{"compound": "InGaS2", "space_group": "R3m", "system": "isolated sheet, 1-layer", "method": "HSE06@PBE", "calculated smallest direct gap [eV]": 2.950}
{"compound": "In2TeSe", "space_group": "P6_3mc", "system": "isolated sheet, 2-layer stack", "method": "rev-vdW-DF2", "calculated smallest direct gap [eV]": 0.760}
{"compound": "K2Zn6O7(1 0 0) surface", "space_group": "P4_2/mnm", "system": "10.8-Å-thick slab", "method": "r2SCAN", "calculated smallest direct gap [eV]": 1.568}
{"compound": "Li4NH(1 1 0) surface", "space_group": "I4_1/a", "system": "6.8-Å-thick slab", "method": "HSE06@PBE", "calculated smallest direct gap [eV]": 2.873}
{"compound": "B1 LiBr(0 0 1) surface", "system": "8.3-Å-thick slab", "method": "HSE06@PBE", "calculated smallest direct gap [eV]": 6.022, "experiment": "bulk LiBr (NaCl structure, Fm-3m): band gap 7.6 eV"}
{"compound": "BN", "space_group": "P-6m2", "method": "GLLB-SC", "calculated smallest direct gap [eV]": 7.562, "experiment": "BN (hexagonal (layered), P63/mmc): smallest direct gap 6.42 eV (film, 300 K, photocurrent excitation spectroscopy)"}
{"compound": "Rh2O3(0001) surface", "space_group": "R-3c", "system": "6.9-Å-thick slab", "method": "LDA", "calculated smallest direct gap [eV]": 0.292, "experiment": "bulk Rh2O3 (III, Pbca): band gap 1.2 eV"}
{"compound": "Pb5Se3Te2", "space_group": "C2/m", "system": "(100) surface, 6.4 Å film", "method": "PBE0@PBE", "calculated smallest direct gap [eV]": 2.040}
{"compound": "SnGeSe2", "space_group": "P2_1/m", "method": "PBE", "calculated smallest direct gap [eV]": 0.785}
{"compound": "HfZrO4(1 0 0) surface", "space_group": "P2_1", "system": "10.1-Å-thick slab", "method": "HSE06@PBE", "calculated smallest direct gap [eV]": 5.268}
{"compound": "zinc blende GaAs(1 1 0) surface", "system": "6.0-Å-thick slab", "method": "PBEsol", "remark": "doubtful: the gap is so narrow that the bands may be crossed or inverted", "calculated smallest direct gap [eV]": 0.846, "experiment": "bulk GaAs (F-43m): band gap 1.42 eV (300 K)"}
{"compound": "ZrTiO4", "space_group": "Pmma", "system": "(100) surface, 7.8 Å film", "method": "HSE06", "calculated smallest direct gap [eV]": 4.435, "experiment": "bulk ZrTiO4 (alloy, Pbcn): band gap 3.65 eV (diffuse reflectance at room temperature)"}